{"formula": "BaSrMn2O6", "sg": "P-6m2", "xc": "DFT-LDA", "remark": "not the ground state", "magnetic moment [μB/atom]": 0.58}
{"formula": "CuIn2Al3O8", "sg": "Cm", "case": "+0.8% biaxial strain in the (001) plane", "xc": "DFT (PBE)", "magnetic moment [μB/atom]": 0.01}
{"formula": "orthorhombic Gd₃La₃Ga₂O₁₀", "sg": "Fmm2", "xc": "hybrid DFT (HSE06)", "magnetic moment [μB/atom]": 1.17}
{"formula": "tetragonal Fe₅Rh₄Co", "sg": "P4/m", "xc": "SCAN", "magnetic moment [μB/atom]": 2.21}
{"formula": "monoclinic Ca₂InVO₆", "sg": "C2/m", "xc": "PBE+U", "magnetic moment [μB/atom]": 0.00}
{"formula": "pyrochlore Y₂Mn₂O₇", "case": "biaxially strained by +1.5% in the (001) plane", "measured": "unstrained Y2Mn2O7 (Fd-3m): saturation moment per atom = 0.4818 μB (powder, 5 K, magnetization versus field)", "xc": "PBE+U", "magnetic moment [μB/atom]": 0.55}
{"formula": "hexagonal BiVSe₄", "sg": "P6̄m2", "xc": "DFT (PBE)", "magnetic moment [μB/atom]": 0.17}
{"formula": "orthorhombic KTiHf₂O₆", "sg": "Amm2", "xc": "DFT (r2SCAN)", "magnetic moment [μB/atom]": 0.10}
{"formula": "NaCoO2", "sg": "Pmmn", "case": "+2% uniaxial strain along [001]", "xc": "SCAN", "magnetic moment [μB/atom]": 0.50}
{"formula": "cubic Ru₂FeBi", "sg": "Fm3̄m", "xc": "DFT (PBE)", "remark": "doubtful", "magnetic moment [μB/atom]": 1.11}
{"formula": "triclinic V₄TlO₈", "sg": "P1", "xc": "DFT (r2SCAN)", "magnetic moment [μB/atom]": 0.00}
{"formula": "trigonal CaMn₂PAs", "sg": "P3m1", "case": "at 2 GPa", "xc": "DFT (PBE)", "magnetic moment [μB/atom]": 0.00}